Calculated properties

When BTeF in P3m1 is calculated with HSE06+D3(BJ), the theoretical smallest direct gap is 3.487 eV. When cubic antiperovskite Ca3GeO in Pm-3m (+1.5% axial strain in the [001] direction) is calculated with MS2, the theoretical smallest direct gap is 0.167 eV. Experiment gives Ca3GeO (Imma) an optical gap of 0.8 eV (from a Tauc plot for a direct gap, at room temperature, by diffuse reflectance, on a pressed powder). When orthorhombic Cd2OSe in Fdd2 (in the Mn2OSe lattice) is calculated with HSE06 hybrid DFT, the theoretical smallest direct gap is 1.319 eV. When rhombohedral SnSiO3 in R-3 is calculated with HSE06 hybrid DFT, the theoretical smallest direct gap is 4.091 eV. When ZnTe in P6422 is calculated with TASK, the theoretical smallest direct gap is 1.526 eV. In the lab, ZnTe (F-43m) shows a band gap of 2.26 eV (298 K). When rhombohedral SnPS3 in R-3 (-1% axial strain in the [11-20] direction) is calculated with GW (G0W0 from PBE), the theoretical smallest direct gap is 2.516 eV. When rhombohedral MgCdZnTe3 in R3m is calculated with evGW0@PBEsol, the theoretical smallest direct gap is 2.057 eV. When orthorhombic GaAlBP3 in Imm2 is calculated with revM06, the theoretical smallest direct gap is 2.967 eV. We ran optB88-vdW on CdI2-type SiS2 in P-3m1 (+1% uniaxial strain along [11-20], other dimensions held) and found that its theoretical smallest direct gap is 1.925 eV. We ran DD-r2SCANH on monoclinic GaAl2BN4 in Pm and found that its theoretical smallest direct gap is 4.964 eV. We ran GW (G0W0 from PBEsol) on Sc2PbSnO6 in R-3 and found that its theoretical smallest direct gap is 4.699 eV. When orthorhombic Ba2MgS3 in Immm is calculated with HSE06 hybrid DFT, the theoretical smallest direct gap is 3.109 eV.